First-principles data

Within DFT-LDA, Sn4S5Se3 (space group P3m1) (+1% biaxial strain in the (0001) plane) (remark: doubtful: the gap is so narrow that the bands may be inverted) is found to have an effective mass of electrons of 0.30 m₀. Al2Ir (space group P4/mmm) was studied in DFT (PBEsol), where its electronic DOS in a window of about ±0.2 eV centered on the Fermi energy equals 0.320 states/eV per atom. Within DFT (PBE), TiWRu3Ni3 (space group Pmm2) is found to have a V/N of 13 Å^3/atom. Within DFT-LDA, FeB-type TiSi (space group Pnma) (-1% uniaxial strain along [010]) is found to have a V/N of 14 Å^3/atom. Within DFT (PBE), In2NAs (space group Pmn21) (+3.6% biaxial strain in the (001) plane) is found to have a longest In–neighbour distance in the first coordination sphere of 2.332 Å and a strain perpendicular to the (001) plane of -2.746 %. Within DFT (PBE), MgMn2Se4 (space group Fd-3m) (spins ferromagnetic) (remark: doubtful: it includes the strain energy of another functional's geometry) is found to have a formation energy of -0.5 eV/atom. LaScAl2O6 (space group Imm2) was studied in WC, where its reciprocal of the direction-averaged inverse hole effective mass equals 1.091 m₀. La2ScAlO6 (space group I4/m) (+0.8% biaxial strain in the (001) plane) was studied in DFT (PBEsol), where its strain perpendicular to the (001) plane equals -0.497 %. Within EAM (force field), hcp Al (space group P63/mmc) is found to have a VRH shear modulus G of 22.43 GPa, a Hill-averaged Young's modulus of 60.96 GPa, an elastic constant C11 of 117.0 GPa, an elastic constant C12 of 61.02 GPa, an elastic constant C13 of 44.09 GPa and an elastic constant C33 of 118.2 GPa. In experiments on Al (Fm-3m), the Young's modulus is 70.6 GPa (99.5% purity). In experiments on Al (fcc, Fm-3m), the shear modulus is 26 GPa. Bi2O2S (space group I4/mmm) was studied in MACE-MPA-0 (machine-learned potential), where its elastic constant C11 equals 164.7 GPa, its elastic constant C12 equals 76.74 GPa, its elastic constant C13 equals 48.79 GPa, its elastic constant C33 equals 152.5 GPa and its elastic constant C44 equals -12.12 GPa. Cd4SeTe3 (space group P3m1) (-2% biaxial strain in the (0001) plane) was studied in DFT (PBE), where its total energy per atom referenced to zero strain equals 6.477 meV per atom and its average in-plane stress (σxx + σyy)/2 (tensile > 0) equals -1.402 GPa. Within PW91, Mo2SiGe3 (space group Pm) is found to have a V/N of 16 Å^3/atom. stage-1 RbC8 was studied in SCAN (remark: doubtful), where its electronic DOS in a window of about ±0.4 eV centered on the Fermi energy equals 0.176 states/eV per atom. Within DFT (PBE), AgCd (space group P-6m2) is found to have an electronic DOS in a window of about ±0.2 eV centered on the Fermi energy of 0.318 states/eV per atom, a ⟨vF⟩ of 12.53 10⁵ m/s, a VRH shear modulus G of 21.47 GPa, a Hill-averaged Young's modulus of 58.51 GPa, an elastic constant C11 of 87.12 GPa and an elastic constant C12 of 58.71 GPa. L12 Pt3Pb (space group Pm-3m) was studied in SevenNet-l3i5 (machine-learned potential), where its formation energy equals -0.1 eV/atom. Ni3AgCuIn (space group P-6m2) was studied in PET-OMat-S (machine-learned potential) (remark: without LO-TO splitting), where its highest Γ-point phonon frequency equals 241 cm^-1. Si2CGe (space group P-4m2) (+1% biaxial strain in the (001) plane) was studied in PET-OMAD-S (machine-learned potential), where its min. optical phonon freq. at Γ (imag. as negative) equals 172.1 cm^-1. Within HSE06 hybrid DFT, Mg2GeSnO6 (space group Cc) (+0.5% biaxial strain in the (100) plane) is found to have a calculated min. direct gap of 3.982 eV. Co (space group Fd-3m) was studied in r2SCAN meta-GGA, where its V/N equals 11 Å^3/atom. When Co (Fm-3m) is measured, the volume is 11.13 Å³/atom (diffraction). Within rigid-ion Morse (force field), ZrSi2O6 (space group C222) is found to have a V/N of 18 Å^3/atom. AlGeSiO6 (space group P2) (+1.6% biaxial strain in the (001) plane, other dimensions held) was studied in DFT-LDA (remark: doubtful), where its total energy per atom referenced to zero strain equals 5.020 meV per atom. Within DFT (PBEsol), BaSrHfPbO6 (space group F-43m) (remark: without LO-TO splitting) is found to have a highest Γ-point phonon frequency of 786 cm^-1. Within RPBE, In2Ga3BN6 (space group P3m1) is found to have a reciprocal of the direction-averaged inverse hole effective mass of 0.424 m₀. Pb6CdSe7 (space group R-3m) was studied in r2SCAN meta-GGA, where its reciprocal of the direction-averaged inverse hole effective mass equals 0.165 m₀. Within PET-OMAD-S (machine-learned potential), CdHgSSe (space group R3m) (+0.8% uniaxial strain along [0001]) is found to have a total energy per atom referenced to zero strain of 0.332 meV per atom and a uniaxial stress (+ tensile, − compressive) of 0.482 GPa. Within r2SCAN meta-GGA, AgCuIn4 (space group I422) (+1% uniaxial strain along [001]) is found to have a V/N of 21 Å^3/atom. chalcopyrite AgInTe2 was studied in r2SCAN meta-GGA, where its formation energy equals -0.4 eV/atom. Experiment gives it a formation enthalpy of -115 kJ/mol (at 298 K, by electromotive force measurements). SnSi2O6 (space group C2) (on the lattice of Si2GeO6) was studied in DFT (PBEsol), where its average nearest-neighbor distance equals 1.659 Å and its average distance from the Sn site to its 4 nearest neighbors equals 1.933 Å. VPtSi (space group F-43m) (on the lattice of VCoSi) was studied in DFT (PBEsol), where its average nearest-neighbor distance equals 2.327 Å and its average distance from the Pt site to its 8 nearest neighbors equals 2.327 Å. Within MEAM (force field), MnFe2Co (space group Pmmm) is found to have a min. optical phonon freq. at Γ (imag. as negative) of 65.81 cm^-1. MgZn (space group Pm-3m) was studied in DFT (PBE), where its formation energy equals -0.1 eV/atom. Measurements on MgZn (phase not stated) find a formation enthalpy of -17.6 kJ/mol. Within PET-OMat-S (machine-learned potential), Co2PtNi (space group Pmmm) is found to have a min. optical phonon freq. at Γ (imag. as negative) of 113.1 cm^-1.